Simulation summary

TiSrO3 (R3c, rhombohedral)
functional: r2SCAN+D3(BJ)
energy of formation: -3.51 eV/atom
expt.: TiSrO3 (Pm-3m): formation enthalpy = -1671 kJ/mol, or -3.463 eV/atom (298 K, Kubaschewski's thermochemical tables)

Ag2LaSrGe2 (P-3m1, trigonal)
functional: vdW-DF-cx
remark: doubtful: it relaxed to a cell whose proportions differ from the given one's by over 8%
volume: 24.2 Å³/atom

Ga3NiLa2 (Pmm2, orthorhombic)
functional: HSE06
lowest optical phonon at the zone centre (negative if imaginary): 57.74 cm⁻¹

Sn2AgCsO3 (C2, monoclinic)
functional: PBEsol
static permittivity: 10.8

PbHf2Sr3O9 (P-3m1, trigonal)
functional: SevenNet-l3i5 (machine-learned potential)
energy of formation: -2.79 eV/atom

Ba4O3F (Pm-3m)
functional: LDA
energy of formation: -2.84 eV/atom

HgP2 (P63/mmc, hexagonal)
functional: LDA
remark: doubtful: it relaxed to a cell whose proportions differ from the given one's by over 8%
lowest optical phonon at the zone centre (negative if imaginary): 17.46 cm⁻¹

Ga3In3P4Sb2 (P3m1, trigonal), shear strain of +4.5% between the [11-20] and [1-100] directions
functional: r²SCAN
mean distance to the nearest neighbour: 2.487 Å
shortest distance from Ga to its first shell of neighbours: 2.356 Å
longest distance from Ga to its first shell of neighbours: 2.654 Å

ZnRa2F6 (P-3m1, trigonal)
functional: PBEsol
elastic constant C33: 110.8 GPa
elastic constant C44: 34.05 GPa
Poisson's ratio (Hill average): 0.311
longitudinal speed of sound in a polycrystal: 3.892 km/s
transverse speed of sound in a polycrystal: 2.037 km/s
elastic Debye temperature: 273.9 K

LaCO3F (P-62m), +1.2% shear strain between [0001] and [11-20]
functional: HSE06
calculated smallest direct gap: 7.031 eV

ordered Cs0.5Rb1.5Se (P-4m2, tetragonal)
functional: PBEsol
elastic constant C13: 9.59 GPa
elastic constant C33: 25.72 GPa
elastic constant C44: 5.39 GPa
Poisson's ratio (Hill average): 0.313
longitudinal speed of sound in a polycrystal: 2.598 km/s
transverse speed of sound in a polycrystal: 1.355 km/s

ordered LiMg0.5Hg0.5As (P-4m2, tetragonal)
functional: SOGGA
shear modulus (Hill average): 32.11 GPa
Young's modulus (Hill average): 79.97 GPa
elastic constant C11: 100.5 GPa
elastic constant C12: 25.61 GPa
elastic constant C13: 32.37 GPa
elastic constant C33: 89.38 GPa

In2AuCuS4 (I-4, tetragonal)
functional: r²SCAN
energy of formation: -0.53 eV/atom

Na5F4Br (I4/m)
functional: r²SCAN
density: 2.945 g/cm³
mean distance to the nearest neighbour: 2.261 Å
lattice constant a: 7.721 Å
lattice constant c: 5.123 Å
mean distance from Na to its 6 nearest neighbours: 2.492 Å

ordered PbSnS1.5Se0.5 (R-3m, rhombohedral), -3% [0001] uniaxial strain
functional: PBEsol
volume: 25.1 Å³/atom

BaRbSb (F-43m, cubic)
functional: PBEsol
shear modulus (Hill average): 8.32 GPa
Young's modulus (Hill average): 21.88 GPa
elastic constant C11: 34.39 GPa
elastic constant C12: 12.40 GPa
elastic constant C44: 6.90 GPa

In2SnS (R-3m)
functional: HSE06
remark: without LO-TO splitting
top optical phonon: 127 cm-1

SnSrSSe (Pmm2, orthorhombic)
functional: PBEsol
lattice constant a: 4.222 Å
lattice constant b: 5.946 Å
lattice constant c: 4.352 Å
density: 4.823 g/cm³
mean distance to the nearest neighbour: 2.861 Å

Al3CoTa2 (R-3m, rhombohedral), +1% [11-20] uniaxial strain
functional: PBEsol
lowest optical phonon at the zone centre (negative if imaginary): 102.1 cm⁻¹

wurtzite SiC, under biaxial strain of -1.5% in the (11-20) plane
functional: Tersoff (force field)
volume: 9.8 Å³/atom
expt.: unstrained SiC (P63mc): volume = 10.34 Å³/atom (diffraction)

Cu3Si2 (R-3m), +1.12% shear strain between [0001] and [1-100]
functional: r²SCAN
lowest optical phonon at the zone centre (negative if imaginary): 86.97 cm⁻¹

ordered GeS0.25Se0.5Te0.25 (Cmmm, orthorhombic)
functional: PET-OMat-S (machine-learned potential)
energy of formation: -0.16 eV/atom

MoPt2-type Ni2V, +3% [001] uniaxial strain
functional: HSE12s
density of states within about 0.2 eV of the Fermi level: 0.620 states/eV per atom
mean Fermi velocity: 4.889 10⁵ m/s
energy relative to the unstrained cell: 6.548 meV/atom
uniaxial stress, positive in tension: 6.182 GPa

WScN3 (P21/m, monoclinic)
functional: PBEsol
bulk modulus: 98 GPa